- rock-salt NaCl, -1% uniaxial strain along [001]: revPBE energy relative to the unstrained structure 0.394 meV atom⁻¹, uniaxial stress (tension positive) -0.348 GPa
- hafnium titanate (HfTiO4) (space group P-4m2): r2SCAN+SOC cell volume per atom 10.5 Å³ per atom
- ScIn2Ga3N6 (space group P31m), on the lattice of ScIn2Al3N6: LDA me* 0.21 m₀
- In2Al2PSb3 (space group Pmm2): PBE cell volume per atom 30.4 Å³ per atom
- TiMo2 (space group Fmmm): PBE cell volume per atom 15.9 Å³ per atom
- Na3SbAs2I2 (space group Fmm2): r2SCAN+D3(BJ) (remark: doubtful: it includes the strain energy of another functional's geometry) formation energy per atom -0.59 eV per atom
- Y2InN3 (space group I4/mmm): PBEsol elastic stiffness constant C33 312.6 GPa, elastic stiffness constant C44 109.9 GPa
- GaAl3As4 (space group Amm2): GW (G0W0 from PBE) calculated direct band gap 1.920 eV [lab value: Ga0.25Al0.75As (alloy, F-43m): smallest direct gap 2.42 eV (300 K, Schottky barrier photoresponse)]
- WMo (space group Cmme), +0.8% biaxial strain in the (001) plane: PBEsol cell volume per atom 15.7 Å³ per atom
- SnPF (space group P3m1), on the lattice of SnAsF: PBE calculated energy gap 0.76 eV
- InAl3Sb4 (space group Pmm2): PBE (remark: doubtful) relative permittivity εr (electronic contribution, averaged over directions) 14.70, orientationally averaged refractive index in the long-wavelength limit 3.833
- Ba2ZrTiO6 (space group P4mm): PBEsol cell volume per atom 13.7 Å³ per atom
- MgZnO2 (space group Pmn21): AM05 cell volume per atom 12.0 Å³ per atom
- W3MoO12 (space group Pmm2), -2.4% biaxial strain in the (001) plane: HSE06@PBE calculated energy gap 1.96 eV
- AgPO2 (space group P4mm): PBE+D3(BJ) cell volume per atom 12.2 Å³ per atom
- PrAu2Cd (space group Fm-3m), +0.75% biaxial strain in the (001) plane: r2SCAN (remark: not the ground state) magnetic moment 0.61 Bohr magnetons per atom
- NbMo (space group Cmmm): PBE density of states within about 0.2 eV of the Fermi energy 0.637 states/eV per atom, average Fermi velocity 7.526 10⁵ m/s
- theta-Ga2Cu (space group P4/mmm): PBEsol cell volume per atom 16.1 Å³ per atom [lab value: volume 15.59 Å³/atom (diffraction)]
- AlYSc2O6 (space group P4/mmm): MACE-MPA-0 (machine-learned potential) cell volume per atom 13.2 Å³ per atom
- KFeCl3 (space group Pnma), -1.5% biaxial strain in the (010) plane: PBEsol cell parameter a 8.455 Å, b 3.777 Å, cell length c 13.97 Å, mass density 2.996 g/cm³, mean distance to the closest neighbouring atom 2.535 Å, smallest first-neighbour distance of potassium 3.116 Å [lab value: KFeCl3 (Pnma): a = 8.715, b = 3.845, c = 14.15 Å (diffraction, on the paper's own axes)]
- gallium(III) nitride (GaN) (space group P63/mmc), on the lattice of AlN: PBE (remark: without LO-TO splitting) highest-frequency Γ mode without LO–TO splitting 664 1/cm [lab value: unstrained GaN (F-43m): highest zone-centre phonon 552 cm⁻¹]
- In5AlP6 (space group P-4m2), at 3 GPa: PBEsol calculated energy gap 1.10 eV
- GeBi2I2 (space group R-3m), +1.2% biaxial strain in the (0001) plane: PBE+D3(BJ) cell parameter a 4.354 Å, cell length c 31.07 Å, mass density 7.271 g/cm³, mean distance to the closest neighbouring atom 3.070 Å, smallest first-neighbour distance of iodine 3.267 Å, longest I bond length in the first coordination shell 3.267 Å
- Ba2As2O5 (space group P21/c): SevenNet-l3i5 (machine-learned potential) (remark: without LO-TO splitting) highest-frequency Γ mode without LO–TO splitting 731 1/cm
- MgPb2S2Se (space group Imm2), +1% biaxial strain in the (100) plane: GLLB-SC me* 0.28 m₀
- Ti3Si3N8 (space group R-3m): PET-OMat-S+D3(BJ) (machine-learned potential) lowest optical-branch frequency at the BZ center (negative for an imaginary mode) 115.9 1/cm
- AsSbSe2Te (space group P2/m): LDA formation energy per atom -0.12 eV per atom
- Cs2O (space group R-3m), +1.5% shear strain between [0001] and [1-100]: PBE+D3 (remark: doubtful: it relaxed to a cell whose proportions differ from the given one's by over 8%) me* 0.34 m₀
- magnesium chromite (MgCr2O4) (space group Fd-3m): BLYP (remark: not the ground state) maximum atom-resolved spin moment 2.772 Bohr magnetons [lab value: ordered moment 2.63 μB (for Cr, 4.2 K)]
- PbSc2ZrO6 (space group R32), at 16 GPa: PBEsol volume change -8.920 %
- wurtzite aluminum arsenide (space group P63mc): PBEsol elastic stiffness constant C33 146.6 GPa, elastic stiffness constant C44 30.85 GPa
- GeGa4Te7 (space group P-3m1): PBEsol (remark: doubtful: it includes the strain energy of another functional's geometry) formation energy per atom -0.17 eV per atom